{"compound": "TiSi (titanium monosilicide)", "space_group": "No. 65", "system": "(010) surface, 6.2 Å film", "method": "r2SCAN meta-GGA", "mean nearest-neighbour distance [angstrom]": 2.630, "slab thickness d between the centres of the outermost atoms [angstrom]": 4.155, "shortest interatomic distance [angstrom]": 2.629}
{"compound": "AgMg2GaSe4", "space_group": "Pmn21", "method": "PET-MAD-S 1.6 (machine-learned potential)", "volume [Å^3/atom]": 25.7}
{"compound": "CdS (cadmium sulfide)", "space_group": "No. 186", "system": "(10-10) surface, 10.9 Å film", "method": "DFT (PBE)", "calculated band gap [eV]": 1.17, "experiment": "bulk CdS (sphalerite, F-43m): band gap = 2.4 eV"}
{"compound": "ε-indium monoselenide", "space_group": "No. 187", "system": "2D sheet, 1 layer", "method": "DFT-LDA", "CBM depth below vacuum [eV]": 4.75, "experiment": "InSe (layered, R3m): electron affinity = 4.45 eV (few layers)"}